formula & symmetry & case & measured & functional & remark & calculated E$_{g}$ [eV] \\
\hline
Bi$_{4}$As$_{2}$Se$_{3}$ & #164 & +1.5% uniaxial strain along [1-100] & - & HSE06+D3 & - & 0.68 \\
skippenite (Bi$_{2}$Se$_{2}$Te) & #166 & - & Bi2Se2Te (alloy, R-3m): band gap = 0.25 eV (ARPES at 10-80 K) & HSE06+D3(BJ) & - & 1.06 \\
Hf$_{3}$Ge$_{2}$ & #127 & -3.6% biaxial strain in the (001) plane & unstrained Hf3Ge2 (P4/mbm): band gap = 0 eV (metallic, no gap) & PBEsol & - & 0.00 \\
indium oxide (In$_{2}$O$_{3}$) & #12 & - & In2O3 (bixbyite, Ia-3): band gap = 2.7 eV (indirect, from optical absorption, approximate) & HSE06 & - & 2.02 \\
tin monoxide (SnO) & #29 & -1.5% uniaxial strain along [100] & unstrained SnO (P4/nmm): band gap = 0.7 eV (indirect, approximate) & r2SCAN+rVV10 & - & 1.86 \\
BaMg$_{2}$Ag$_{3}$ & #123 & - & - & PBEsol & - & 0.00 \\
Cu2ZnGeTe4 & I-42m & - & - & HSE06 & - & 0.39 \\
ordered Ba$_{0.5}$Sr$_{0.5}$NiZnGe$_{2}$ & #21 & at 4 GPa & - & HSE06 & - & 0.00 \\
C12H12N2Te2 & P-1 & at 1 GPa & - & r2SCAN+D3(BJ) & - & 1.45 \\
Sn$_{2}$PbTe$_{3}$ & #15 & - & - & HSE06 & - & 0.45 \\
KCuF$_{6}$ & #148 & - & - & HSE06 & doubtful: two programs disagree under PBEsol & 2.76 \\
ordered In$_{0.75}$Ga$_{0.25}$Te$_{0.25}$Se$_{0.75}$ & #160 & -2.4% uniaxial strain along [11-20] & - & PBEsol+D3(BJ) & doubtful: the gap is so narrow that the bands may be crossed or inverted & 0.06 \\
InGa4P3Sb2 & Imm2 & - & - & HSE06 & - & 0.77 \\
Ti$_{2}$Si$_{2}$MoC$_{5}$ & #156 & - & - & r²SCAN & - & 0.00 \\
TiNb4C4 & I4/m & -1% uniaxial strain along [110] & - & vdW-DF-C09 & - & 0.00 \\
C$_{12}$H$_{10}$Cl$_{2}$ZnN$_{2}$O$_{4}$ & #2 & - & - & DD-RSH-CAM & - & 5.85 \\